With DFT (LDA), we obtain for a fcc nickel(311) slab (9.5 Å film) (remark: doubtful: it includes the strain energy of another functional's geometry) a surface energy per unit area of 2.90 J/m2. In experiments on Ni (fcc, Fm-3m), the mean surface energy is 2.27 J/m² (value for 0 K).
With PBE+D3(BJ), we obtain for monoclinic In3SbS2Se4 [#8] a lattice parameter along the a axis of 6.907 angstrom, a unit-cell edge length b of 3.919 angstrom, a c of 18.56 angstrom and a β (conventional cell) of 90.42 degrees.
Calculations on a neutral N vacancy (site 2 of 8) in Zn4Si3GeN8 [P1] (32-atom cell) with r2SCAN0 (remark: doubtful) yield a theoretical widest DOS gap near the Fermi level EF of 2.198 eV.
Calculations on a 2D sheet of MgFeClI2Br with MACE-MPA-0 (machine-learned potential) yield a mixing energy relative to isostructural MgFeClBr3 and MgFeClI3 sheets of -9.102 meV/atom.
With DFT (LDA), we obtain for the (0001) surface of Sc2O3 [R-3c] (9.4 Å film) a theoretical bandgap energy of 4.07 eV. In the lab, bulk Sc2O3 (Ia-3) shows a band gap of 6.0 eV (approximate).
With rev-vdW-DF2, we obtain for the point defect Al_W in hexagonal ordered Mo0.5W0.5S2 [#187] (under +1.6% of biaxial strain in the (0001) plane, 1 in 4) a substitution energy E_sub of 2.71 eV.
With PET-OMat-S (machine-learned potential), we obtain for Al4N3As [Amm2] a ΔHf of -0.83 eV per atom.
Calculations on the point defect Cl_Se in rhombohedral manganese(II) selenide (MnSe) [#166] (1 in 14) with DFT (PBEsol) yield a substitution energy E_sub of 0.15 eV.
With HSE06@PBE, we obtain for a monoclinic In2AlP3(010) slab [#9] (6.1 Å film) an electron affinity of 4.63 eV.
Calculations on omega-titanium with DFT (PBEsol) yield a lattice parameter along the a axis of 4.506 angstrom and a c of 2.796 angstrom. When it is measured, a = 4.627, c = 2.83 Å (polycrystal, X-ray diffraction).
With DFT (r2SCAN), we obtain for the (001) surface of LaNbO4 [I41/a] (11.7 Å film) a theoretical bandgap energy of 4.29 eV. Experimentally, bulk LaNbO4 (monoclinic fergusonite, C2/c) has a band gap of 4.35 eV (powder, UV-vis diffuse reflectance).
Calculations on cubic Cs2TaCl6 [#225] with DFT (r2SCAN) yield a lattice parameter along the a axis of 10.36 angstrom. In experiments on Cs2TaCl6 (Fm-3m), a = 10.32 Å (K2PtCl6 type).